| Compound | Symmetry | Case | Functional | Remark | Result | lab value |
|---|---|---|---|---|---|---|
| Ge2SnTiO6 | P4/mmm | - | PBE | - | atomic volume 12.7 A^3/atom | - |
| HfZrNi2Sn2 | R3m | - | PBE | - | computed Eg (direct) 0.903 eV | - |
| InGa4AlN6 | P3m1 | -1% uniaxial strain along [0001] | MS2 | - | computed Eg (direct) 1.183 eV | - |
| Sn2Si4C3Ge3 | P3m1 | +0.8% strain applied along the [1-100] axis | rev-vdW-DF2 | - | mean ε_trans -0.134 % | - |
| GaSbSe2Te | R3m | - | PBEsol+D3 | - | lowest zone-centre optic mode frequency (negative when imaginary) 62.75 cm-1 | - |
| Li2Ta2P3Cl3 | Amm2 | - | LDA | doubtful: it includes the strain energy of another functional's geometry | heat of formation -0.73 eV/atom | - |
| Al4PAs2Sb | P3m1 | - | r²SCAN | - | θD from elastic constants 389.3 K | - |
| In2SeS | - | sheet, biaxial in-plane strain ε = +1.5% | r²SCAN | doubtful | electron affinity χ 4.55 eV | - |
| In3Ga2As5 | Cm | under biaxial strain of -3% in the (100) plane, other dimensions fixed | LDA | - | energy relative to the unstrained structure 23.35 meV/atom; half-trace of the in-plane stress tensor (compression negative) -5.220 GPa | - |
| Pd2Te2SeS | P3m1 | ordered, space group P3m1, 12% unlike pairs | PBE | - | density of states within about 0.4 eV of the Fermi energy 0.452 states/eV per atom | - |
| InGaSb2 | P3m1 | -3% strain applied along the [0001] axis | PBEsol | - | atomic volume 31.1 A^3/atom | - |
| TaNbRu2 | I4/mmm | - | PW91 | - | density of states within about 0.2 eV of the Fermi energy 1.101 states/eV per atom; mean Fermi velocity ⟨vF⟩ 4.071 10⁵ m/s | - |
| AuSb | - | sheet, in the unit cell of InSb | PBE | - | work function Φ 4.00 eV | - |
| NiAg | P4/mmm | - | PBE | - | C33 153.9 GPa; C44 71.28 GPa; maximum atom-resolved spin moment 0.319 Bohr magnetons; ν (Hill average) 0.348; polycrystalline longitudinal sound velocity 4.436 km s⁻¹; S-wave velocity of the polycrystalline material 2.140 km s⁻¹ | - |
| NaMg14Ta | P-6m2 | - | PBEsol | - | computed band gap Eg 0.00 eV | - |
| anatase HfO2 | - | - | LDA | - | heat of formation -3.94 eV/atom | HfO2 (phase not stated): formation enthalpy = -1140 kJ/mol, or -3.94 eV/atom (298 K) |
| NaInO2 | R-3m | - | mBJ | - | computed band gap Eg 3.79 eV | NaInO2 (rhombohedral delafossite, R-3m): band gap = 3.9 eV (powder, diffuse reflectance spectroscopy) |
| TaNb3P4 | Cc | ordered, space group Cc, 50% unlike pairs | r²SCAN | - | heat of formation -1.08 eV/atom | - |
| HfTi3O8 | Cm | under biaxial strain of -1.5% in the (100) plane, other dimensions fixed | GFN1-xTB (tight binding) | doubtful | directionally averaged hole effective mass (harmonic mean) 3.538 m_e | - |
| MnCrGa2 | Fm-3m | - | BLYP | - | total magnetic moment per atom 1.04 Bohr magnetons per atom | - |
| Au | Im-3m | - | PBE | - | density of states within about 0.2 eV of the Fermi energy 0.292 states/eV per atom; mean Fermi velocity ⟨vF⟩ 13.76 10⁵ m/s; C44 54.99 GPa | - |
| LuNaSSe | I41md | +1.5% uniaxial strain along [110] | PBE | - | mean ε_trans -0.434 % | - |
| Cs2PdCuF6 | Fm-3m | - | PBE+rVV10L+U | - | density of states within about 0.2 eV of the Fermi energy 0.422 states/eV per atom | - |
| NbN | I41md | - | PBEsol | without LO-TO splitting | top zone-centre optical mode 587 cm-1 | - |
| Ag5CuSb2 | Pm | - | PET-MAD-S 1.6 (machine-learned potential) | - | B0 86 GPa | - |
| Cs2SnI6 | Fm-3m | +1.5% biaxial strain in the (001) plane | PBEsol+D3 | - | computed band gap Eg 0.00 eV | - |
| IrV2RuO6 | R3 | - | r²SCAN | - | atomic volume 10.3 A^3/atom | - |
| Zr4PtZn | C2/m | - | PET-OMat-S (machine-learned potential) | - | atomic volume 20.3 A^3/atom | - |
| Bi | P4/nmm | at a pressure of 2 GPa | SCAN | doubtful | atomic volume 32.9 A^3/atom | Bi (R-3m) at ambient pressure: volume = 34.99 Å³/atom (4 K, diffraction) |
| Zn7S2Se5 | R3m | +2.25% strain applied along the [0001] axis | SevenNet-l3i5 (machine-learned potential) | - | atomic volume 22.9 A^3/atom | - |
| Hf3SnO8 | I-42m | - | HSE06+D3(BJ)-ATM | - | computed band gap Eg 5.23 eV | - |
| InBiF4 | Cmmm | - | r²SCAN | - | heat of formation -2.17 eV/atom | - |